Calculated properties

Formula; Symmetry; System; Method; Remark; Result; experiment
YNaSi4; I-4m2, No. 119; -; DFT (r2SCAN); -; mean E_vac for a set of vacancies 0.78 eV; -
Ca6GeO8; Fm-3m; (311) surface; DFT (r2SCAN); -; surface energy 1.31 J/m^2; -
CoFe2Lu(11-26) surface; R-3m, No. 166; -; DFT (r2SCAN); -; surface energy 1.99 J/m^2; -
double perovskite MgBa2TeO6; -; -; hybrid DFT (HSE06); -; theoretical VBM–CBM gap 3.94 eV; -
Ni6CdSb; Fm-3m; -; DFT (r2SCAN); -; volume 12.5 Å^3/atom; -
NbTi5C3(100) surface; C2/m, No. 12; -; the study of adsorption in HSE06 (starting from r2SCAN's structures); -; "HSE06 adsorption energy of H -1.55 eV; HSE06 adsorption energy of N -2.68 eV; HSE06 adsorption energy difference ΔE_H* − ΔE_N* 1.129 eV"; -
ZnMg2P2; P3m1, No. 156; -; DFT (r2SCAN); -; E_form -0.64 eV atom⁻¹; -
ScYSe2; R-3m, No. 166; -; r2SCANh; -; volume 22.0 Å^3/atom; -
Hf3TiN; C2/m; dilute Cr solute; DFT (r2SCAN); -; "enthalpy of solution of Cr 0.98 eV; solution energy of Cr at the solubility limit 0.98 eV; volume change per Cr solute atom -6.2 Å^3"; -
Ga5Ca; P6/mmm, No. 191; -; r2SCAN+rVV10; -; E_form -0.18 eV atom⁻¹; -
HfTa5C4; C2/m; -; DFT (r2SCAN); -; volume 13.1 Å^3/atom; -
MnGe(0001) surface; P6/mmm, No. 191; slab: large; RPBE; -; "RPBE ΔE_ads(*H) -0.80 eV; RPBE ΔE_ads(*Cl) -1.34 eV; DFT-RPBE ΔΔE_ads(H − Cl) 0.54 eV"; -
Bi25O38; P1; -; DFT (r2SCAN); the magnetic order is undecided; "highest magnetic moment on any atom 0.26 Bohr magnetons; net magnetization 0.01 T; FM stabilisation energy against the most favourable competing order 0.0 meV per magnetic atom"; -
WMgLaCaO6; Pc, No. 7; -; r2SCAN+U; -; theoretical VBM–CBM gap 1.47 eV; -
Rh2Ba5; C2/c, No. 15; -; DFT (r2SCAN); -; "mass per unit volume 5.41 g/cm³; E_hull (compound itself excluded from the hull) 49 meV atom⁻¹; E_coh per atom 3.18 eV atom⁻¹; total DOS at the Fermi energy 0.68 per eV per atom"; -
β-MoZnO4; -; -; r2SCAN+U; -; volume 10.9 Å^3/atom; MoZnO4 (P-1): volume = 14.27 Å³/atom (diffraction)
SnIn2MgAs4; I-42m, No. 121; pH: 7; a Pourbaix diagram (r2SCAN, with tabulated energies of ions and oxides); -; "thermodynamic driving force for aqueous decomposition at pH 7 and a potential of 1.23 V 4.79 eV atom⁻¹; atomic fraction lost to dissolution or gas evolution at pH 7 and 1.23 V (excluding O and H) 38 %; Pilling–Bedworth ratio for the O-containing solids formed at pH 7 and 1.23 V 1.3"; -
Pd2B; Pnnm, No. 58; -; DFT (PBEsol); -; "mass per unit volume 9.98 g/cm³; E_hull (compound itself excluded from the hull) -14 meV atom⁻¹; total DOS at the Fermi energy 0.27 per eV per atom"; density = 9.93 g/cm³ (anti-CaCl2 type, calculated from lattice constants, X-ray)
Hg3BeTe4; I-42m; -; HSE06+D3; -; E_form -0.25 eV atom⁻¹; -
Nb3Ba5O12F; P63/m, No. 176; -; DD-RSH-CAM; -; theoretical E_g (DD-RSH-CAM) 7.93 eV; -
Cu3SiSe4; I-42m, No. 121; -; DFT (r2SCAN); -; "shear modulus G 27 GPa; modulus of elasticity in tension 72 GPa"; -
Fe2CoAl; Immm; -; DFT (r2SCAN); -; "highest magnetic moment on any atom 2.70 Bohr magnetons; net magnetization 1.58 T; absolute DOS spin polarization at E_F 39 %; FM stabilisation energy against the most favourable competing order 96 meV per magnetic atom"; -
orthorhombic GaLaO3(121) surface; -; -; band alignment (HSE06, as a correction to r2SCAN); -; "barrier height for electron injection from InP (HSE06) 2.22 eV; valence-band discontinuity ΔE_v seen by holes from InP (HSE06 hybrid functional) 1.88 eV; HSE06 barrier min(Φ_e, Φ_h) for injection from InP at the most stable surface 1.88 eV"; -
NiAs-type PtSb; P63/mmc; -; r2SCAN+rVV10; -; theoretical VBM–CBM gap 0.00 eV; band gap = 0 eV (B8_1, a metal, no gap)
Ca8Y7Bi8TiSe32; C2/m; -; HSEsol; -; theoretical VBM–CBM gap 1.53 eV; -
K2Si2O5(100) surface; C2/c, No. 15; -; DFT (r2SCAN); -; surface energy 0.63 J/m^2; -
CaLa2Sb2; I4/mmm; -; DFT (r2SCAN); -; volume 33.7 Å^3/atom; -
pyrite-type ZnSe2; Pa-3; -; r2SCAN+rVV10; -; volume 20.6 Å^3/atom; -
Y4AsTe3; Cmmm; -; r2SCAN+rVV10; -; "mass per unit volume 6.05 g/cm³; E_hull (compound itself excluded from the hull) 18 meV atom⁻¹; E_coh per atom 5.16 eV atom⁻¹; total DOS at the Fermi energy 0.42 per eV per atom"; -
Pd2Rh; I4/mmm, No. 139; -; DFT (r2SCAN); -; bulk elastic modulus 200 GPa; -
PdCeSb(10-12) surface; P63/mmc, No. 194; -; DFT (r2SCAN); -; surface energy 0.85 J/m^2; -
Zn2Mg5La(103) surface; Immm, No. 71; -; DFT (r2SCAN); -; surface energy 0.86 J/m^2; -